Calculated properties

Ni4Mg3Si3 in Pm | DFT (PBEsol) | V/N: 14 Å³ per atom
beta-Si3N4 in P63/m | PBE+D3 | V/N: 11 Å³ per atom [measured: volume = 10.39 Å³/atom (150 K, diffraction)]
alpha-Rh₂O₃, biaxial ε_∥ = +1%, (101̄0) plane | DFT (PBEsol) | V/N: 11 Å³ per atom
δ-HfN | optB88-vdW | V/N: 12 Å³ per atom [measured: volume = 11.53 Å³/atom (diffraction)]